DFT results

| Formula | Symmetry | Case | Theory | Remark | Result | lab value |
|---|---|---|---|---|---|---|
| CuAu-ordered AlGaAs₂ | - | - | WC | doubtful: it includes the strain energy of another functional's geometry | energy relative to the Pmn21 structure -7.24 meV/atom | - |
| Ba₂MnVO₆ | Pmm2 | - | r2SCAN | - | volume 13 Å³ per atom | - |
| InH₂F | P4/mmm | biaxially strained by -0.5% in the (001) plane | PBEsol | - | volume 15 Å³ per atom | - |
| Zn3InAlO6 | R3m | -0.75% uniaxial strain along [11-20] | SevenNet-0 (machine-learned potential) | - | volume 12 Å³ per atom | - |
| MgZnO₂ | P3m1 | -1.6% uniaxial deformation along [112̄0] | HSE06@PBE | - | calculated smallest direct gap 3.433 eV | MgZnO2 (alloy, P63mc): band gap 4.5 eV (film) |
| FeCo₃PtNi₃ | P4̄m2 | +1.6% uniaxial deformation along [001] | EAM (force field) | - | volume 11 Å³ per atom | - |
| SnGe₂Si₂ | Cm | - | r2SCAN | - | shortest distance from Ge to its first shell of neighbours 2.393 Å; longest distance from Ge to its first shell of neighbours 2.637 Å | - |
| CrMn₃Ge₄ | R3 | -1.2% uniaxial deformation along [0001] | PBEsol | - | density of states within about 0.2 eV of the Fermi level 0.765 states/eV per atom; spin polarisation near the Fermi level 21.19 %; largest spin moment on one atom 2.028 μB | - |
| WTiSi₂ | Pmc2₁ | +1.5% uniaxial deformation along [010] | PBEsol | - | density of states within about 0.2 eV of the Fermi level 0.701 states/eV per atom; energy relative to the unstrained cell 3.456 meV/atom; uniaxial stress, positive in tension 5.258 GPa | - |
| Ba₃HfTi₂O₉ | Cm | - | MACE-MPA-0 (machine-learned potential) | without LO-TO splitting | highest zone-center phonon 760 cm⁻¹ | - |
| Ge3Si3N8 | P-6 | +1% biaxial strain in the (0001) plane | PBEsol | doubtful | hole mass (harmonic mean over directions) 2.820 m_e | - |
| VAl₃O₆ | R3 | biaxially strained by +2% in the (0001) plane | PBE | - | volume 9 Å³ per atom | - |
| FeNiO₂ | C2/m | - | RPBE | - | magnetic moment 0.0 μB per atom | - |
| HgZnTe₂ | P3m1 | - | r²SCAN+D3(BJ) | doubtful: it includes the strain energy of another functional's geometry | formation energy -0.3 eV per atom | - |
| Ag₅Cl₄Br | C2/m | biaxially strained by +3% in the (001) plane | MACE-MPA-0 (machine-learned potential) | - | volume 23 Å³ per atom | - |
| Ag | Fm-3m | - | r2SCAN | - | volume 17 Å³ per atom | volume 17.05 Å³/atom (293 K, diffraction) |
| SnSi3Ge4 | Cc | - | PBE | - | volume 24 Å³ per atom | - |
| InScO3 | R3m | - | MACE-MPA-0 (machine-learned potential) | - | lowest optical phonon at the zone centre (negative if imaginary) -137.2 cm⁻¹ | - |
| RbPbF₃ | Pm3̄m | under an applied pressure of 2 GPa | HSE06@PBE | - | calculated smallest direct gap 3.327 eV | - |
| Sn3S2Se4 | P3m1 | - | PBE+D3(BJ) | - | volume 25 Å³ per atom | - |
| hcp Tc | P6₃/mmc | - | r2SCAN | - | density of states within about 0.2 eV of the Fermi level 0.911 states/eV per atom; mean Fermi velocity 5.309 10⁵ m/s | - |
| Ti₆VC₂N₅ | R3m | biaxially strained by +1% in the (0001) plane | PBEsol | - | volume 9 Å³ per atom | - |
| P₄O₃S₃ | C2 | - | MACE-MPA-0+D3(BJ) (machine-learned potential) | - | bulk modulus 21 GPa | - |
| marcasite-type FeSe₂ | Pnnm | - | PBEsol | - | density 7.453 g/cm³; mean distance to the nearest neighbour 2.328 Å; lattice constant a 4.722 Å; lattice constant b 5.689 Å; lattice constant c 3.546 Å; mean distance from the Se site to its 4 nearest neighbours 2.394 Å | density 7.134 g/cm³ (ferroselite, 298 K, X-ray cell volume), a = 4.783, b = 5.777, c = 3.579 Å (50 K, diffraction, on the paper's own axes) |